compound, space group, case, lab value, theory, remark, static dielectric constant ε0
tetragonal ThGeO4, "I41/amd, tetragonal", under uniaxial strain of -1% in the [100] direction, -, PBEsol, -, 14
CsP4F13, I-4, on the lattice of CsAs4F13, -, PBEsol, -, 9
trigonal ordered AlP0.5As0.5, "P3m1, trigonal", under uniaxial strain of +0.5% in the [11-20] direction, -, r2SCAN, -, 10
beta-VLi3O4, -, under uniaxial strain of +1.6% in the [010] direction, "unstrained VLi3O4 (Pmn21): static permittivity 6.65 (powder, microwave dielectric measurement)", PBE, -, 7
zincblende InP, -, -, "static permittivity 12.4 (zincblende, 298 K)", PBEsol+D3(BJ), doubtful, 14
cubic ordered Sc0.25Al0.75N, "Pm-3m, cubic", at 12 GPa, "Sc0.25Al0.75N (wurtzite, P63mc): static permittivity 12.5 (film, along c, impedance spectroscopy)", PW91, -, 30
NaLiS2, P63/mmc, -, -, PBEsol, doubtful, 9
orthorhombic ordered In0.25Ga0.5Al0.25P, "Amm2, orthorhombic", -3% biaxial strain parallel to (100), -, PBEsol, doubtful, 12
Mg2SnSiO6, R3, "+3% biaxial strain in the (0001) plane, other dimensions held", -, PBE, -, 13
trigonal ordered Sc0.25In0.75N, "P3m1, trigonal", -, -, PBEsol, doubtful, 15
LiNbTeO6, R3, -, -, PBE, -, 30
monoclinic lead molybdenum oxide (Pb2MoO5), "C2/m, monoclinic", -, -, r2SCAN, -, 20